Calculated properties

[r²SCAN] tetragonal TaVP2O10 (No. 99), at 2 GPa: median optical transition energy E_med = 6.668 eV
[MACE-MPA-0 (machine-learned potential)] tetragonal ZrIrGa5 (No. 123): heat of formation = -0.5 eV/atom
[HSE06+D3] monoclinic Sc2BiSbSe6 (No. 8): calculated lowest direct band-gap energy E_dir = 1.479 eV
[MACE-MPA-0 (machine-learned potential)] fluorite-type SiO2: heat of formation = -1.8 eV/atom [experiment: SiO2 (P3121): formation enthalpy = -910.9 kJ/mol (298 K, Kubaschewski thermochemical tables)]
[HSE] triclinic TiNiAl4 (No. 2) (remark: doubtful: it includes the strain energy of another functional's geometry): relative energy vs. F222 ordering = -109.7 meV/atom
[HSE] rhombohedral SnGe11Si2 (No. 160), at 4 GPa: calculated electronic band gap = 0.5 eV
[HSE] orthorhombic Sc6Ru3Pd2 (No. 71): softest optical mode frequency at q = 0 (negative if unstable) = 87.64 cm⁻¹
[PBEsol+DMFT] TiNbCu4Al2 (P4/mmm): largest paramagnetic-state d-shell local moment at long times = 0.459 μ_B, max. instantaneous d moment = 1.764 μ_B, ratio of the quasiparticle effective mass to the band mass = 1.288
[PET-MAD-S 1.6 (machine-learned potential)] Ca2AuC (Cmcm) (remark: without LO-TO splitting): highest phonon wavenumber at q = 0 (without LO–TO splitting) = 437 cm⁻¹
[HSEsol] 1T-Nb2CS2 (P-3m1), at 1.5 GPa: calculated electronic band gap = 0.0 eV [experiment: Nb2CS2 (MXene) at ambient pressure: band gap = 0 eV (a metal, no gap)]
[PET-MAD-S 1.6 (machine-learned potential)] tetragonal Na2CdSiS4 (No. 121): V/N = 24 A^3/atom
[GGA-PBEsol] orthorhombic CrMnAs2 (No. 31), ε_biax = +0.5% in the (100) plane: average DOS within approximately ±0.2 eV of the Fermi level = 0.493 states/eV per atom, spin polarization near EF = -31.46 %, maximum local spin moment = 2.106 μ_B, E_strain = 0.555 meV/atom, ⟨σ∥⟩ (tension positive) = 1.394 GPa
[GGA-PBEsol] tetragonal Fe4Pd3 (No. 139): average DOS within approximately ±0.2 eV of the Fermi level = 0.724 states/eV per atom, spin polarization near EF = -60.88 %, maximum local spin moment = 2.877 μ_B
[rVV10] trigonal HfMoSe4 (No. 164): B0 = 39 GPa
[LDA] orthorhombic VMnIrNi (No. 47): orbital moment m_orb of the most strongly magnetic element = 0.003 μ_B, νH = 0.260, longitudinal wave velocity of the polycrystalline aggregate = 6.237 km/s, aggregate shear-wave velocity VS = 3.552 km/s, Debye temperature (elastic) = 519.1 K
[TASK] trigonal ordered MoVS0.5Te3.5 (No. 156), +0.5% uniaxial strain parallel to [0001]: calculated electronic band gap = 0.0 eV
[GGA-PBEsol] monoclinic Mn6Fe3Co2Ni (No. 8), ε_biax = +1% in the (001) plane: V/N = 10 A^3/atom
[PET-MAD-S 1.6 (machine-learned potential)] cubic V12PbAs3 (No. 202): V/N = 14 A^3/atom
[r²SCAN] CaIn2SiO6 (Cc): shortest O–neighbor distance in the first coordination shell = 1.616 Å, maximum first-shell O–neighbour separation r_max = 2.568 Å
[v2-sregTM] tetragonal Sr5Mn5O13 (No. 83) (remark: not the ground state): total magnetic moment per atom = 0.8 μB/atom
[PBEsol+DMFT] Li2MnCl4 (I-4): largest paramagnetic-state d-shell local moment at long times = 4.865 μ_B, max. instantaneous d moment = 4.878 μ_B
[PET-OMat-S (machine-learned potential)] tetragonal HfIr (No. 123), with the lattice vectors of NbIr: B0 = 275 GPa
[PET-MAD-S 1.6 (machine-learned potential)] orthorhombic Ir6ZnAl5 (No. 65): V/N = 13 A^3/atom
[r²SCAN] trigonal Mg3SSe2 (No. 156): calculated density = 2.918 g/cm³, mean nearest-neighbour distance = 2.510 Å, unit-cell parameter a = 4.150 Å, cell parameter along the c axis = 20.06 Å, average distance from the Mg site to its 4 nearest neighbors = 2.531 Å